Simulation summary

Task: estimate the r²SCAN+D3(BJ)-ATM result for GdZnTl in P63/mmc (remark: doubtful).
Answer: density of states within about 0.2 eV of the Fermi level 0.391 states/eV per atom and spin polarisation near the Fermi level -6.73 %

Q: What does GGA-PBEsol give for InCuNiSn in F-43m (on the lattice of AuCuNiSn)?
A: The density of states within about 0.2 eV of the Fermi level is 0.473 states/eV per atom, the mean Fermi velocity is 7.164 10⁵ m/s and the largest spin moment on one atom is 0.000 μB.

Q: What does LDA give for cubic IrSrPb2O6 in Fm-3m?
A: The density of states within about 0.2 eV of the Fermi level is 0.542 states/eV per atom.

Task: estimate the LDA result for tetragonal TiH2 (+1.6% biaxial (001) strain at constant perpendicular cell length).
Answer: density of states within about 0.2 eV of the Fermi level 0.377 states/eV per atom and mean Fermi velocity 2.543 10⁵ m/s

Q: What does GGA-PBEsol give for orthorhombic HfTaTi2Si4 in Pmmm (+2% isotropic strain within the (001) plane)?
A: The density of states within about 0.2 eV of the Fermi level is 0.574 states/eV per atom, the energy relative to the unstrained cell is 6.085 meV/atom and the mean in-plane stress, positive in tension is 3.058 GPa.

Q: What does GGA-PBE give for tetragonal WZrSe5 in I4mm?
A: The density of states within about 0.2 eV of the Fermi level is 0.573 states/eV per atom.

Task: estimate the r²SCAN result for a two-dimensional structure of SnVSe4 (uniaxially strained in-plane by -2%, normal to a shortest lattice vector).
Answer: density of states within about 0.2 eV of the Fermi level 0.378 states/eV per atom

Task: estimate the PBE+D3(BJ) result for trigonal V2SSe2 in P-3m1 (pressure: 2 GPa) (remark: doubtful: the run may have ended in a false, metastable or unconverged electronic or spin state).
Answer: density of states within about 0.2 eV of the Fermi level 0.675 states/eV per atom, spin polarisation near the Fermi level 20.34 % and largest spin moment on one atom 1.746 μB

Q: What does LDA give for tetragonal CuNd2O4 in I4/mmm (uniaxial [001] strain of +0.75%)?
A: The density of states within about 0.2 eV of the Fermi level is 2.684 states/eV per atom, the spin polarisation near the Fermi level is 97.28 %, the largest spin moment on one atom is 2.708 μB, the energy relative to the unstrained cell is 0.404 meV/atom and the uniaxial stress, positive in tension is 1.668 GPa.
When unstrained CuNd2O4 (I4/mmm) is measured, the ordered moment is 1.3 μB (for Nd, 0.4 K, neutron diffraction).

Q: What does GFN1-xTB (tight binding) give for monoclinic MoTiS3 in P2_1/m (remark: doubtful: it relaxed to a cell whose proportions differ from the given one's by over 8%)?
A: The density of states within about 0.2 eV of the Fermi level is 2.180 states/eV per atom.

Q: What does revPBE give for orthorhombic ordered ZnGa0.5Al1.5 in Pmmm (pressure: 3 GPa)?
A: The density of states within about 0.2 eV of the Fermi level is 0.381 states/eV per atom.

Q: What does revTPSS give for Ru2RhNi in P2/m (at 5 GPa)?
A: The density of states within about 0.2 eV of the Fermi level is 1.256 states/eV per atom and the mean Fermi velocity is 3.708 10⁵ m/s.

Q: What does GGA-PBE give for Sn2CGe in R3m?
A: The density of states within about 0.2 eV of the Fermi level is 0.346 states/eV per atom and the mean Fermi velocity is 8.907 10⁵ m/s.

Task: estimate the r²SCAN+rVV10 result for monoclinic PtIrTi2Si4 in Pm.
Answer: density of states within about 0.2 eV of the Fermi level 0.414 states/eV per atom

Task: estimate the LDA result for tetragonal Mo4O5 in I4/m (cell parameters taken from Ti4O5).
Answer: density of states within about 0.2 eV of the Fermi level 0.433 states/eV per atom

Task: estimate the GGA-PBEsol result for tetragonal WCuKN2 in P-4m2.
Answer: density of states within about 0.2 eV of the Fermi level 0.586 states/eV per atom

Task: estimate the RPBE result for cubic NiSi2 in Fm-3m (pressure: 6 GPa).
Answer: density of states within about 0.2 eV of the Fermi level 0.284 states/eV per atom and mean Fermi velocity 6.488 10⁵ m/s

Task: estimate the GGA-PBE result for tetragonal NiCo2Fe in P4/mmm (+1% biaxial (100) strain at constant perpendicular cell length).
Answer: density of states within about 0.2 eV of the Fermi level 0.886 states/eV per atom, mean Fermi velocity 3.153 10⁵ m/s, spin polarisation near the Fermi level -62.20 % and largest spin moment on one atom 2.669 μB

Q: What does LDA give for triclinic SnAgF6 in P-1?
A: The density of states within about 0.2 eV of the Fermi level is 0.629 states/eV per atom.

Q: What does r²SCAN+rVV10 give for hexagonal ordered Ta0.5Nb0.5STe in P-6m2 (+3% biaxial (0001) strain at constant perpendicular cell length)?
A: The density of states within about 0.2 eV of the Fermi level is 0.854 states/eV per atom.

Task: estimate the GGA-PBE result for orthorhombic NiSrOTe in Cmcm (pressure: 2 GPa) (remark: doubtful: the average over energy may be far from the value at the Fermi level itself, and can even change the other way).
Answer: density of states within about 0.2 eV of the Fermi level 0.452 states/eV per atom

Task: estimate the PW91 result for hexagonal CrZrN2 in P-6m2 (cell parameters taken from ZrMoN2) (remark: doubtful).
Answer: density of states within about 0.2 eV of the Fermi level 0.461 states/eV per atom and mean Fermi velocity 1.613 10⁵ m/s

Task: estimate the GGA-PBE result for LaMn2Ge2 in I4/mmm.
Answer: density of states within about 0.2 eV of the Fermi level 0.664 states/eV per atom, spin polarisation near the Fermi level -32.20 % and largest spin moment on one atom 2.134 μB
Experiment gives it an ordered moment of 3.13 μB (for Mn, roughly, the total of in-plane spiral and ferromagnetic components, at 28 K, by neutron diffraction, on a powder).

Q: What does GGA-PBEsol give for trigonal ordered BaZr0.5Ti0.5Se3 in P-3m1 (pressure: 1.5 GPa)?
A: The density of states within about 0.2 eV of the Fermi level is 0.318 states/eV per atom.